Calculations on La6Ge2TeSe3 [No. 12] with r2SCAN+rVV10 yield a mean interband ε2 from 800 to 2500 nm of 6.0. Calculations on C23H16 [No. 4] with r2SCAN+rVV10 yield a volume of 9.2 Å³ per atom. Experiment gives it a volume of 9.70 Å³/atom (100 K, diffraction). With r2SCAN shifted to the HSE06 gap, we obtain for CuScSnS3 [Cmcm] a theoretical onset above band gap of 0.77 eV, an onset of direct absorption at 10 per μm of 2.82 eV, a direct absorption at 589 nm of 0.00 per μm and an efficiency of an ideal solar cell 0.5 μm thick by direct absorption of 9.5 %. Calculations on La8FeSn2 [No. 12] with r2SCAN yield a mean spins with what they induce (Fe) of 1.42 μB. Calculations on caesium silver bismuth bromide double perovskite with r2SCAN+rVV10 yield a mean Bader basin volume (Cs) of 41.1 Å³, a mean Bader basin volume (Ag) of 18.7 Å³, a mean Bader basin volume (Bi) of 21.5 Å³ and a mean Bader basin volume (Br) of 38.7 Å³. Calculations on Nb4GaSnC2 [No. 187] with r2SCAN yield a reflectance (450 nm) of 51 %, a reflectance (550 nm) of 48 %, a reflectance (633 nm) of 46 % and a reflectance (650 nm) of 46 %. With r2SCAN, we obtain for CaCoZn [No. 8] a magnetisation of 0.28 T and a spin polarisation at Fermi level of 32 %. With HSE06, we obtain for Rb2SrCdF6 [No. 225] a theoretical least direct gap of 7.30 eV and a theoretical band gap with spin-orbit coupling of 6.75 eV. With r2SCAN, we obtain for K2CrHf2S6 [No. 12] a sizes of spin moments (with spin-orbit coupling, Cr) of 3.36 μB. Calculations on VCr [No. 221] with r2SCAN yield a formation energy of 0.03 eV per atom. With r2SCAN, we obtain for Na2CuF4 [No. 14] an elastic constant (C46) of 6.6 GPa. With HSE06, we obtain for PbTiS2 [R-3m] a theoretical band gap of 0.00 eV. Calculations on Sr2Ca3Ag2 [No. 12] with r2SCAN yield a shear modulus of 8.7 GPa, a Young's modulus of 23.1 GPa, a Poisson ratio of 0.33, a density of 3.34 g/cm³, a hydrostatic bulk modulus of 22.1 GPa and a universal anisotropy index of 1.3. With r2SCAN, we obtain for Ti3CAs [No. 63] a unscreened plasma energy of free electrons of 3.05 eV, a least unscreened plasma energy over polarisations of 2.37 eV, a lowest plasmon of 20.22 eV, a sunlight absorbed by an opaque piece of 47 %, a daylight through a 10 nm film of 28 % and a width of hyperbolic range of 0.00 eV. Calculations on La2Au3Al [No. 69] with r2SCAN yield a resistivity times mean free path along worst axis of 18.0 ×10⁻¹⁶ Ω m². With r2SCAN+rVV10 shifted to the HSE06 gap, we obtain for Cs3Sr2CaBr9 [P-3m1] a refractive index at long wavelengths of 1.70, an electronic permittivity of 2.87, a refractive index at 589 nm of 1.72, a birefringence at long wavelengths of 0.000, a birefringence at 589 nm of 0.000 and a Abbe number of 35. Calculations on AgCuNi2F8 [Cmmm] with r2SCAN+U yield a site moments (Ag) of -0.56 μB, a site moments (Cu) of -0.83 μB and a site moments (Ni) of 1.72 μB. Calculations on Rb3Au3Cl8 [No. 15] with r2SCAN+rVV10 shifted to the HSE06 gap yield a refractive index at long wavelengths of 2.70, an electronic permittivity of 7.30, a refractive index at 589 nm of 1.28, a birefringence at long wavelengths of 1.385, a birefringence at 589 nm of 2.015 and an onset of direct absorption at 1 per μm of 0.99 eV. Calculations on Ba2HgAsP [No. 36] with HSE06 yield a theoretical band gap of 0.72 eV. With r2SCAN, we obtain for K3Ba2CeO6 [No. 12] a formation energy of -2.38 eV per atom. With r2SCAN+rVV10, we obtain for CsCdAsS3 [No. 14] a gap slope with pressure of -109 meV/GPa, a theoretical gap slope with log volume of 1.90 eV, a theoretical least direct gap slope with log volume of 0.91 eV and a hydrostatic bulk modulus of 17.4 GPa. With r2SCAN, we obtain for ReAl12 [Im-3] a formation energy of -0.14 eV per atom. With r2SCAN+rVV10 shifted to the HSE06 gap, we obtain for PdPaI6 [No. 12] an onset of direct absorption at 10 per μm of 1.34 eV and an efficiency of an ideal solar cell 0.5 μm thick by direct absorption of 31.9 %. Calculations on RbGaBr4 [No. 62] with r2SCAN+rVV10 yield a formation energy of -1.36 eV per atom.